DFT results

DFT-r2SCAN run on ThMnCo4 (space group P-6m2), (11-20) surface finished: surface energy = 1.95 J/m2
r2SCAN+rVV10 run on AgFe2AlTe4 (space group I-42m, tetragonal) finished: net moment = 0.00 μB/atom
DFT-r2SCAN run on TaCo2B2 (space group C2/m, monoclinic) finished: density = 10.96 g/cm³, energy above competing phases = 107 meV/atom, cohesive energy = 6.35 eV/atom, states at Fermi level = 0.37 per eV per atom
r2SCAN+rVV10 run on defect chalcopyrite zinc gallium telluride (space group I-4, tetragonal) finished: volume = 30.1 Å³/atom
DFT-r2SCAN run on Mn2Pd3CuIn2 (space group R3m, rhombohedral) finished: energy of formation = -0.43 eV/atom
r2SCAN+DMFT at 600 K with a fixed double counting run on FeAl2Si2 (space group C2/m) finished: magnetic ions' share of the states at the poorer edge of the gap by DMFT, taken as 0 if there is no gap or a wide band sets it = 0.00 %, mean lasting moment of the Fe atoms by DMFT = 0.24 μB
HSE06 with spin-orbit coupling run on Hg4Se3S (space group Pmn21) finished: computed band gap = 0.00 eV
diffusion Monte Carlo on cohesion (with LDA's fixed nodes, against r2SCAN+rVV10) run on BaSeF (space group Cmce, orthorhombic) finished: correction by diffusion Monte Carlo to the cohesive energy = -0.18 eV per atom
DFT-r2SCAN run on Fe2Ga3 (space group P-3m1, trigonal) (remark: the magnetic order is undecided) finished: largest atomic moment = 2.44 μB, magnetisation = 0.00 T, size of the spin polarisation at Fermi level = 0.00 %, lead of parallel spins over the best other order = -2.4 meV per magnetic atom
DFT-r2SCAN run on ScFe2Si2 (space group I4/mmm), (116) surface finished: surface energy = 1.88 J/m2
DFT-r2SCAN run on Li8La4TiNb7O28 (space group Pm, monoclinic) finished: volume = 11.8 Å³/atom
DFT-r2SCAN run on Mg6SeS5 (space group C2/m, monoclinic), (10-1) surface finished: surface energy = 0.47 J/m2
r2SCAN+rVV10 run on CuGaSnS4 (space group Imma, orthorhombic) finished: bulk modulus = 89 GPa
a photovoltaic cell's simulation (drift-diffusion, with HSE06's gap and AMSET on r2SCAN's bands) run on Ag2I3Br (space group P21/m) finished: cell efficiency under the laser at 638 nm = 25.8 %, fill factor under the laser at 638 nm = 71 %, short-circuit current per watt under the laser at 638 nm = 485 mA/W, open-circuit voltage under the laser at 638 nm = 0.75 V
r2SCAN+rVV10 run on KV5Te8 (space group C2/m, monoclinic) finished: computed band gap = 0.00 eV
r2SCAN+U run on Bi2FeGaO6 (space group Pc, monoclinic) finished: volume = 12.4 Å³/atom
derived from DFT (r2SCAN) run on HgCdTe2 (space group R3m, rhombohedral) finished: band gap of the r2SCAN run from which G0W0 starts = 0.20 eV
DFT-r2SCAN run on ScNi2Ge3 (space group I4/mmm, tetragonal) finished: bulk modulus = 127 GPa
DFT-r2SCAN run on B2 TiCo (space group Pm-3m, cubic), (110) surface finished: work function = 4.17 eV
DFT-r2SCAN run on Fe2Be (space group I4/mcm) finished: bulk modulus = 154 GPa
DFT-r2SCAN run on rock-salt lanthanum monotelluride (space group Fm-3m, cubic) finished: volume = 34.3 Å³/atom; vs lab value: volume 33.22 Å³/atom (diffraction)
DFT-r2SCAN run on calcium-ferrite-type CaGa2O4 finished: net moment = 0.00 μB/atom
AFQMC on cohesion (against r2SCAN) run on calcium magnesium oxide (space group Pmmn, orthorhombic) finished: correction by AFQMC to the cohesive energy = -0.11 eV per atom
r2SCAN+rVV10 run on Ca2(CN2)I2 (space group C2/m, monoclinic) finished: shear modulus = 11 GPa, Young's modulus = 27 GPa